Calculated properties

Experiment gives H2Zn2SiO5 (Imm2) a formation enthalpy of -3865 kJ/mol for Zn4Si2H4O10 (298.15 K, melt solution calorimetry).
Task: estimate the r2SCAN result for hemimorphite (H2Zn2SiO5).
Answer: enthalpy of formation -1.91 eV/atom